According to MACE-MPA-0 (machine-learned potential), scandium indium gallium oxide (Sc₂InGaO₆) (R3) has a shear modulus (VRH average) of 72.60 GPa, an aggregate Young's modulus Y (VRH) of 190.2 GPa, an elastic tensor component C11 of 281.7 GPa, an elastic tensor component C12 of 138.5 GPa, an elastic tensor component C13 of 104.0 GPa and an elastic tensor component C33 of 249.8 GPa. According to r2SCAN, ZrHfO4 (P-4m2) (remark: doubtful) has a harmonic mean of the directional hole effective masses of 1.624 m0. According to PBEsol, indium gallium aluminum oxide (In₂GaAlO₄) (P3̄m1) has a ΔHf of -1.9 eV/atom. According to LDA, theta-CuGa2 (P4/mmm) (+0.5% uniaxial strain along [110]) has a DOS within ~0.2 eV of EF of 0.241 states/eV per atom, a ⟨vF⟩ of 11.44 10⁵ m/s, an E_strain of 0.164 meV per atom and a σ_uniaxial (tensile > 0) of 0.719 GPa. Measurements on HfO2 (phase not stated) find a static permittivity of 25 (gate dielectric). At the PBEsol level, HfO2 (P42/nmc) (+1.5% biaxial strain in the (001) plane) shows a static dielectric constant of 134. According to PBEsol, Ge₃Si₅ (Amm2) (ε_biax = -2% in the (100) plane) has a lowest q = 0 optical phonon frequency ν_opt (minus sign if imaginary) of 67.72 cm^-1. At the PBEsol level, Ta₃Si₄As₂ (C222) shows a DOS within ~0.2 eV of EF of 0.366 states/eV per atom. Measurements on AlSb (zincblende, F-43m) find a static permittivity of 11. At the PBEsol level, wurtzite AlSb (remark: doubtful) shows a static dielectric constant of 13. According to HSE06@PBE, a freestanding sheet of gallium selenide (GaSe) has an ionisation energy of 6.3 eV. According to LDA, tungsten molybdenum telluride (WMo₃Te₈) (P6̄m2) has a calculated direct band gap of 0.848 eV. At the SevenNet-0 (machine-learned potential) level, Mg2CdZnTe4 (P3m1) (P3m1 order with 20% unlike pairs) shows a mean atomic volume of 34 Å³/atom. According to PBEsol, Cd₂SiO₄ (Pbam) (remark: doubtful: it includes the strain energy of another functional's geometry) has a ΔHf of -1.7 eV/atom. At the Stillinger-Weber (force field) level, Cd₂SSe (P3m1) (ε_biax = -1.5% in the (0001) plane) shows an E_strain of 4.755 meV per atom and an average in-plane stress (tensile positive) of -1.972 GPa. At the PBE+D3(BJ) level, AgO₄I (I4̄2m) (ε_biax = +0.5% in the (001) plane) (remark: without LO-TO splitting) shows a highest optical phonon frequency at Γ of 764 cm^-1. At the PBE level, Ga₃AlP₂As₂ (Pmm2) (uniaxial strain ε = -1% along [001]) shows an E_strain of 0.603 meV per atom and a σ_uniaxial (tensile > 0) of -0.814 GPa. According to PBE, TaNbAsP (Imm2) (P = 2.5 GPa) has a unit-cell edge length a of 3.376 angstrom, a unit cell dimension b of 3.407 angstrom, a c-axis lattice parameter of 11.54 angstrom, a D_calc of 9.501 g/cm³, a mean nearest-neighbor separation of 2.552 angstrom and a shortest P nearest-neighbour distance of 2.522 angstrom. According to PET-OMat-S (machine-learned potential), HgZnSeTe (P3m1) (-1.5% biaxial strain in the (11-20) plane) (remark: without LO-TO splitting) has a highest optical phonon frequency at Γ of 199 cm^-1. According to RPBE, CoPt3Si8 (Pmmm) (remark: doubtful: it includes the strain energy of another functional's geometry) has a ΔHf of -0.4 eV/atom. Experimentally, VFe (Pm-3m) has a bulk modulus of 176 GPa (ultrasonic pulse-echo). According to r2SCAN, VFe intermetallic (Pm3̄m) (remark: doubtful) has a bulk elastic modulus of 118 GPa. According to PBEsol, In2Al2N3As (Pm) has a mean atomic volume of 15 Å³/atom. Experiment gives unstrained InN (wurtzite, P63mc) a Debye temperature of 660 K (calorimetric, calorimetry). According to PET-OMAD-S (machine-learned potential), rock-salt InN (Fm-3m) (on the lattice of ScN) has a polycrystalline longitudinal elastic wave velocity vl of 7.056 km s⁻¹, a transverse acoustic velocity vT in polycrystalline form of 3.739 km s⁻¹ and a Debye temperature ΘD from the average sound velocity of 557.1 K. According to LDA, In₂GaAlAs₂P₂ (Pmm2) (shear strain of +4.5% between the [100] and [010] directions) has a calculated direct band gap of 0.642 eV. At the PET-OMat-S (machine-learned potential) level, hafnium tungsten nitride (HfWN₂) (P6̄m2) shows an elastic tensor component C44 of 152.7 GPa, a νH of 0.304, a polycrystalline longitudinal elastic wave velocity vl of 5.772 km s⁻¹, a transverse acoustic velocity vT in polycrystalline form of 3.065 km s⁻¹ and a Debye temperature ΘD from the average sound velocity of 460.7 K. According to PBE, bcc Mo (relaxed from Fmmm) has a DOS within ~0.2 eV of EF of 0.623 states/eV per atom, a ⟨vF⟩ of 7.707 10⁵ m/s and an E − E_bcc of 0.24 meV per atom. According to PET-MAD-S 1.6 (machine-learned potential), ScInN2 (R-3m) has an elastic tensor component C44 of 106.9 GPa, a νH of 0.240, a polycrystalline longitudinal elastic wave velocity vl of 7.465 km s⁻¹, a transverse acoustic velocity vT in polycrystalline form of 4.365 km s⁻¹ and a Debye temperature ΘD from the average sound velocity of 631.4 K. According to rev-vdW-DF2, cadmium zinc fluoride (Cd₂ZnF₆) (Immm) (P = 6 GPa) has a maximum distance from F to its first-shell neighbors of 2.815 angstrom and a (V − V0)/V0 of -4.812 %. At the PBEsol level, Sr2ZrVO6 (P4/mmm) shows a mean atomic volume of 13 Å³/atom. At the r2SCAN level, sodium lithium barium antimonide (NaLiBa₂Sb₂) (P6̄2m) shows a calculated band gap of 1.1 eV. At the SevenNet-l3i5 (machine-learned potential) level, lanthanum yttrium titanium oxide (La₂YTiO₆) (P3m1) shows a mean atomic volume of 14 Å³/atom. At the rev-vdW-DF2 level, aluminum indium nitride (Al₂InN₃) (Immm) (at the lattice parameters of Sc₂InN₃) shows a calculated band gap of 0.9 eV. When FePO4 (heterosite, Pnma) is measured, the formation enthalpy is -299.6 kcal/mol, or -2.165 eV/atom. According to r2SCAN, FePO4 (Cmcm) has a ΔHf of -2.1 eV/atom. According to LDA, tungsten molybdenum selenide (WMo₃Se₈) (Pmm2) (remark: doubtful: it includes the strain energy of another functional's geometry) has a ΔHf of -0.7 eV/atom.